hexagonal WMoCo<sub>6</sub> (#187) (uniaxial ε_[11-20] = +3%, ε<sub>⊥</sub> = 0) was studied in PBE, where its computed band gap equals 0.00 eV. tetragonal NaMgAs (#129) (+0.75% [001] uniaxial strain) was studied in PBE, where its energy relative to the unstrained cell equals 0.166 meV/atom and its uniaxial stress, positive in tension equals 0.402 GPa. Within AM05, tetragonal NiMn<sub>2</sub>Zn (#123) is found to have a volume of 12.3 Å³/atom. Within HSE06@PBE, MgSnSi2O7 (C2) (+1.12% shear strain between [001] and [010]) is found to have a computed band gap of 5.09 eV. Within PBEsol, Sn2SSe (P4/mmm) is found to have a shear modulus (Hill average) of 31.92 GPa, a Young's modulus (Hill average) of 81.07 GPa, an elastic constant C11 of 98.15 GPa, an elastic constant C12 of 62.66 GPa, an elastic constant C13 of 14.15 GPa and an elastic constant C33 of 150.7 GPa. orthorhombic Cs<sub>2</sub>PbSnI<sub>6</sub> (#26) ((001) biaxial strain, ε = +1.5%) was studied in LDA (remark: doubtful), where its hole mass (harmonic mean over directions) equals 1.194 m_e. Within PBEsol, monoclinic Ag<sub>2</sub>Cu<sub>3</sub>NiSn<sub>2</sub> (#6) is found to have a lattice constant a of 5.048 Å, a lattice constant b of 4.359 Å, a lattice constant c of 5.486 Å, a density of 9.664 g/cm³, a mean distance to the nearest neighbour of 2.637 Å and a β of the conventional cell of 90.57 °. Within PET-OMAD-S (machine-learned potential), CuBr-V (remark: without LO-TO splitting) is found to have a highest zone-center phonon of 193 cm-1. In the lab, CuBr (F-43m) shows a highest zone-centre phonon of 138 cm⁻¹ (single crystal, 80 K, Raman). Mg4GeSiO8 (P3m1) (-1.5% biaxial strain in the (0001) plane) was studied in rigid-ion Morse (force field), where its energy relative to the unstrained cell equals 3.273 meV/atom and its mean in-plane stress, positive in tension equals -3.271 GPa. trigonal TiO<sub>2</sub> (#152) was studied in Buckingham (force field), where its volume equals 21.4 Å³/atom. Experimentally, TiO2 (P42/mnm) has a volume of 10.41 Å³/atom (diffraction). Within PBEsol, monoclinic LaP<sub>5</sub> (#11) (remark: doubtful: this method may have relaxed the cell to another structure than the given one) is found to have a lattice constant a of 4.633 Å, a lattice constant b of 9.608 Å, a lattice constant c of 5.635 Å, a density of 4.114 g/cm³, a mean distance to the nearest neighbour of 2.315 Å and a β of the conventional cell of 109.0 °. Experimentally, LaP5 (P21/m) has a = 4.885, b = 9.673, c = 5.577 Å (diffraction, on the paper's own axes). Co2Cd2N (Cmmm) was studied in PBE (remark: not the ground state), where its density of states within about 0.4 eV of the Fermi level equals 1.006 states/eV per atom and its largest spin moment on one atom equals 0.713 μB. Within PBEsol, tetragonal HfCoNiSi<sub>2</sub> (#119) ((001) biaxial strain, ε = -2.4%) is found to have a lattice constant a of 3.602 Å, a lattice constant c of 9.904 Å, a density of 9.104 g/cm³, a mean distance to the nearest neighbour of 2.347 Å, a shortest distance from Co to its first shell of neighbours of 2.235 Å and a longest distance from Co to its first shell of neighbours of 2.235 Å. rhombohedral In<sub>3</sub>GaSbP<sub>3</sub> (#160) was studied in r2SCAN (remark: without LO-TO splitting), where its highest zone-center phonon equals 313 cm-1. Within PET-MAD-S 1.6 (machine-learned potential), triclinic HfMoPt<sub>8</sub> (#2) is found to have a volume of 15.7 Å³/atom. Within LDA, TiV (Cmmm) (on the lattice of TiNb) is found to have a density of states at the Fermi level of 2.344 states/eV per atom, a mean Fermi velocity of 2.662 10⁵ m/s and a largest spin moment on one atom of 0.000 μB. rhombohedral MgZnO<sub>2</sub> (#166) ((0001) biaxial strain, ε = -1.5%) was studied in GW (G₀W₀@PBE), where its computed band gap equals 5.01 eV. In the lab, Mg0.5Zn0.5O (alloy) shows a band gap of 4.5 eV (film, metastable solid solution). Within PET-OMAD-S (machine-learned potential), monoclinic TiMoGe<sub>2</sub>Si<sub>2</sub> (#5) (remark: without LO-TO splitting) is found to have a highest zone-center phonon of 386 cm-1. AlYO3 (P3m1) (at 4.5 GPa) was studied in PBEsol, where its volume equals 11.3 Å³/atom. In experiments on AlYO3 (P63/mmc) at ambient pressure, the volume is 12.34 Å³/atom (diffraction). tetragonal Sr<sub>2</sub>TiZrO<sub>6</sub> (#124) was studied in PBEsol, where its volume equals 12.7 Å³/atom. rhombohedral VWN<sub>2</sub> (#166) was studied in PBE (remark: doubtful), where its density of states within about 0.2 eV of the Fermi level equals 0.807 states/eV per atom and its mean Fermi velocity equals 4.335 10⁵ m/s. Lu3InGaN5 (R3m) was studied in SevenNet-l3i5 (machine-learned potential), where its formation energy equals -1.10 eV/atom. Within PBE, monoclinic PbSiGe (#8) is found to have a formation energy of 0.25 eV/atom. Within r2SCAN+D3(BJ)-ATM, rhombohedral InGaO<sub>3</sub> (#155) is found to have a computed smallest direct gap of 2.579 eV. Experiment gives InGaO3 (β-Ga2O3 type, C2/m) a band gap of 3.3 eV (approximate). BaSrHf2O6 (P4/mmm) was studied in PBEsol, where its elastic constant C33 equals 360.4 GPa, its elastic constant C44 equals 87.35 GPa, its Poisson's ratio (Hill average) equals 0.247, its longitudinal speed of sound in a polycrystal equals 6.277 km/s, its transverse speed of sound in a polycrystal equals 3.641 km/s and its elastic Debye temperature equals 498.6 K. hexagonal GeSi<sub>4</sub>C<sub>7</sub> (#174) ([11-20]–[1-100] shear strain: +2.25%) was studied in PET-MAD-S 1.6+D3(BJ) (machine-learned potential), where its energy relative to the unstrained cell equals 3.999 meV/atom and its shear stress equals 4.090 GPa. hexagonal WReS<sub>4</sub> (#187) was studied in rev-vdW-DF2, where its lattice constant a equals 3.181 Å, its lattice constant c equals 12.21 Å, its density equals 7.736 g/cm³, its mean distance to the nearest neighbour equals 2.411 Å, its shortest distance from Re to its first shell of neighbours equals 2.402 Å and its longest distance from Re to its first shell of neighbours equals 2.402 Å. Within PBE, ZrTiN2 (R-3m) (+2% biaxial strain in the (0001) plane) is found to have a density of states within about 0.2 eV of the Fermi level of 0.390 states/eV per atom. Within PBE+D3(BJ), In2Ga4P5As (Cm) (remark: doubtful: it includes the strain energy of another functional's geometry) is found to have a formation energy of -0.28 eV/atom. Within PBE+U, O'3-NaNiO<sub>2</sub> (remark: without LO-TO splitting) is found to have a highest zone-center phonon of 583 cm-1. cubic Ni<sub>4</sub>TiSiO<sub>8</sub> (#216) (+1.6% [001] uniaxial strain) was studied in HSE06, where its largest spin moment on one atom equals 1.691 μB. Within PBE+D3(BJ), BiNbBr8 (C2/m) is found to have a lattice constant a of 12.08 Å, a lattice constant b of 8.040 Å, a lattice constant c of 8.850 Å, a density of 4.860 g/cm³, a mean distance to the nearest neighbour of 2.604 Å and a β of the conventional cell of 131.6 °.